We ran r²SCAN on YRh2Ge2 (#139) and found that its bulk elastic modulus is 145 GPa.
When Mn3Zn5 (#65) is calculated with r²SCAN, the average formation energy E_f for a vacancy set is 0.99 eV.
We ran r²SCAN on MgRuB (#62) (remark: the magnetic order is undecided) and found that its total magnetic moment per atom is 0.0 Bohr magnetons per atom.
We ran LDA on TiNb3C4 (201) (#65) and found that its surface energy per unit area is 1.9 J m-2.
We ran r²SCAN on Ag6SiO4(SO4) (#141) and found that its mean atomic volume is 14 Å^3/atom. When Ag6SiO4(SO4) (I41/amd) is measured, the volume is 13.75 Å³/atom (diffraction).
We ran r²SCAN on Ba8Cu8O19 (#1) and found that its bulk elastic modulus is 91 GPa.
We ran r²SCAN on the (010) surface of perovskite CaZrS3 (Pnma) and found that its surface energy per unit area is 0.6 J m-2.
When Ru on Ti's site in beta-Al2TiO5 (Cmcm) is calculated with the study of a defect (r2SCAN, against HSE06's band edges), the mid-gap defect formation energy in the most favourable chemical-potential limit is 1.27 eV and the ΔH_f of the defect at E_F = E_VBM + E_g/2 on its energetically preferred site, in its most favorable growth limit is 1.27 eV.
When Zr6AuIn (110) (#200) is calculated with r²SCAN, the surface energy per unit area is 1.9 J m-2.
When Ga35VN36 (#156) is calculated with r²SCAN, the bulk elastic modulus is 196 GPa.
When La7Ru3 (010) (#62) is calculated with r2SCAN+rVV10, the surface energy per unit area is 0.9 J m-2.
When Nd2Te (#139) is calculated with r2SCAN+rVV10, the E_form is -1.2 eV/atom.
When beta-Ag2MoO4 is calculated with a search for surface states (r2SCAN) (remark: may differ on a face or cut of like energy), the theoretical extension of empty surface states into the gap from the conduction band edge is 0.00 eV, the theoretical extent of occupied surface states into the band gap is 0.09 eV and the theoretical total in-gap energy width of surface states is 0.09 eV.
We ran HSE06 on Li6Er(BO3)3 (#14) (remark: 4f levels left out) and found that its theoretical direct band gap is 6.61 eV and its theoretical band-gap energy (incl. SOC) is 6.61 eV.
We ran r²SCAN on Sc3GeSe2 (#71) and found that its mean atomic volume is 21 Å^3/atom.
When HfCoSi (201) (#62) is calculated with r²SCAN, the workfunction is 4.0 eV.
When Nb5Ge4 (011) (#62) is calculated with r²SCAN, the surface energy per unit area is 1.6 J m-2.
When Na4F3 (#166) is calculated with r²SCAN, the bulk elastic modulus is 34 GPa.
When VAlB (010) (#63) is calculated with r²SCAN, the surface energy per unit area is 1.4 J m-2.
We ran r2SCAN+rVV10 on Lu3As2Se (P-3m1) and found that its shear modulus is 62 GPa and its Young's modulus is 151 GPa.
When MgTaN2 (#141) is calculated with r²SCAN, the crystal elongation from the Wulff construction is 1, the flatness of the equilibrium crystal shape is 1.1, the fractional area of the dominant set of symmetry-equivalent faces on the Wulff polyhedron is 60.3 %, the mean specific surface energy of the Wulff polyhedron is 1.43 J m-2, the E_f of a 5 nm nanoparticle is -1.157 eV/atom and the sphericity of the Wulff shape is 0.81.
We ran r²SCAN on Ti8C5 (R-3m) and found that its E_surf for the lowest-energy termination of the most easily formed face is 1.95 J m-2 and its Φ (lowest-energy face, lowest-energy termination) is 3.63 eV.
When NaBaIrH6 (#216) is calculated with evGW0, the theoretical bandgap is 5.5 eV.
When Ti6PtSb (221) (#200) is calculated with GGA-PBEsol, the surface energy per unit area is 2.2 J m-2.